Calculated properties

At the PET-OMat-S (machine-learned potential) level, TiZrHf$_{2}$N$_{4}$ (space group C2/m, #12) shows an E$_{form}$ of -1.79 eV per atom.
At the PBEsol level, SnMgO$_{3}$ (space group R32, #155) (remark: doubtful: it includes the strain energy of another functional's geometry) shows an E$_{form}$ of -2.15 eV per atom.
At the SevenNet-0 (machine-learned potential) level, Sn$_{2}$CdMgO$_{6}$ (space group Pmc2$_{1}$, #26) shows an E$_{form}$ of -1.74 eV per atom.
According to LDA, a sheet of ZrPtS2Se2 (space group Pm) (1 layer) (remark: doubtful: it includes the strain energy of another functional's geometry) has an E$_{form}$ of -0.85 eV per atom.
According to PBE, cubic perovskite PbCsBr$_{3}$ has an E$_{form}$ of -1.40 eV per atom.
At the PBEsol level, a sheet of InSbSeSTe shows an E$_{form}$ of -0.32 eV per atom.
At the PBE+D3(BJ) level, InAlBPAs$_{2}$ (space group C222$_{1}$, #20) (remark: doubtful: it includes the strain energy of another functional's geometry) shows an E$_{form}$ of -0.02 eV per atom.
At the r2SCAN+D3(BJ) level, HfZrTiS6 (space group R3) shows an E$_{form}$ of -1.76 eV per atom.
When Li2O (Fm-3m) is measured, the formation enthalpy is -2.068 eV/atom (298.15 K). According to PW91, antifluorite Li$_{2}$O (remark: doubtful: it includes the strain energy of another functional's geometry) has an E$_{form}$ of -1.86 eV per atom.
At the PBEsol+D3(BJ) level, In$_{4}$AlAs$_{3}$Sb$_{2}$ (space group Cm, #8) shows an E$_{form}$ of -0.11 eV per atom.
According to SevenNet-l3i5 (machine-learned potential), SnSiO$_{4}$ (space group P321, #150) has an E$_{form}$ of -2.01 eV per atom.
According to PET-OMat-S (machine-learned potential), GaInLi$_{2}$Cs$_{4}$Cl$_{12}$ (space group I4/mmm, #139) has an E$_{form}$ of -1.74 eV per atom.
According to r2SCAN+rVV10, Al$_{2}$CrMnO$_{4}$Cl$_{4}$ (space group Fmm2, #42) has an E$_{form}$ of -2.30 eV per atom.
According to SevenNet-0 (machine-learned potential), GaIn$_{2}$ScO$_{6}$ (space group R3, #146) has an E$_{form}$ of -2.12 eV per atom.
At the MACE-MPA-0 (machine-learned potential) level, Ir₂PdNiSi₃Ge (space group Pm) shows an E$_{form}$ of -0.52 eV per atom.
At the PBEsol level, Cd$_{4}$ZnS$_{4}$Te (space group I-4m2, #119) shows an E$_{form}$ of -0.59 eV per atom.
At the PET-OMat-S (machine-learned potential) level, SnNiCoSi (space group P4mm, #99) shows an E$_{form}$ of -0.11 eV per atom.
At the MACE-MPA-0 (machine-learned potential) level, SrSnPb2 (space group P4/mmm) shows an E$_{form}$ of -0.36 eV per atom.
According to MACE-MPA-0 (machine-learned potential), K4PbO4 (space group P-1) has an E$_{form}$ of -1.40 eV per atom.
At the PET-OMAD-S+D3(BJ) (machine-learned potential) level, a sheet of BiSbS3 (space group C2/m) (1 layer) shows an E$_{form}$ of -0.35 eV per atom.
According to PET-MAD-S 1.6 (machine-learned potential), NbTaC (space group P3m1, #156) has an E$_{form}$ of -0.67 eV per atom.
According to r²SCAN, Ti$_{6}$BSi$_{2}$ (space group P-62m, #189) has an E$_{form}$ of -0.71 eV per atom.
At the r²SCAN level, ZrCaS$_{3}$ (space group R32, #155) (remark: doubtful: it includes the strain energy of another functional's geometry) shows an E$_{form}$ of -2.01 eV per atom.
At the PET-OMAD-S (machine-learned potential) level, Al$_{4}$CuRu (space group I422, #97) shows an E$_{form}$ of -0.33 eV per atom.
Experiment gives KO4Br (Pnma) a formation enthalpy of -287.9 kJ/mol (298 K). At the PBEsol level, KO4Br (space group I41/a) (remark: doubtful) shows an E$_{form}$ of -0.38 eV per atom.
In the lab, HfTiO4 (orthorhombic alpha-PbO2 type, disordered, Pbcn) shows a formation enthalpy of -2034 kJ/mol (powder, 298 K, oxide-melt solution calorimetry with tabulated oxide enthalpies). According to PBEsol, HfTiO4 (space group C2/m) has an E$_{form}$ of -3.35 eV per atom.
Experiment gives TaN (phase not stated) a formation enthalpy of -1.26 eV/atom (298 K). At the AM05 level, TaN (space group P-62m, #189) (remark: doubtful: it includes the strain energy of another functional's geometry) shows an E$_{form}$ of -1.46 eV per atom.
At the PBE level, Pb$_{3}$SnS$_{4}$ (space group Pm-3m, #221) shows an E$_{form}$ of -0.50 eV per atom.
At the PBE level, Ni3Cu3Sn2 (space group P-6m2) shows an E$_{form}$ of -0.04 eV per atom.
At the PBE level, NbLa$_{3}$O$_{7}$ (space group Cmcm, #63) shows an E$_{form}$ of -3.34 eV per atom.
According to r²SCAN, Hf$_{2}$SiGeO$_{8}$ (space group Immm, #71) (remark: doubtful: it includes the strain energy of another functional's geometry) has an E$_{form}$ of -3.01 eV per atom.
According to PBEsol, SnNiCuAg (space group F-43m, #216) (remark: doubtful: it includes the strain energy of another functional's geometry) has an E$_{form}$ of -0.02 eV per atom.